Simulation summary

## In2Ce2La (Imm2, #44), -0.8% strain applied along the [100] axis
DFT-PBEsol results
average volume per atom: 28.6 Å3/atom

## rutile-type tungsten dioxide, (100) biaxial strain, ε = +1%
DFT-PBEsol results
average volume per atom: 11.0 Å3/atom
lab value: unstrained WO2 (P21/c): volume = 11.09 Å³/atom (diffraction)

## Zr2HfS3Te3 (Cm, #8), (001) biaxial strain, ε = +1.2%
r2SCAN+D3(BJ) results
average volume per atom: 27.4 Å3/atom

## CaBa4Te5 (R-3m, #166), (0001) biaxial strain, ε = +1.5%
DFT-HSE06 results
average volume per atom: 41.9 Å3/atom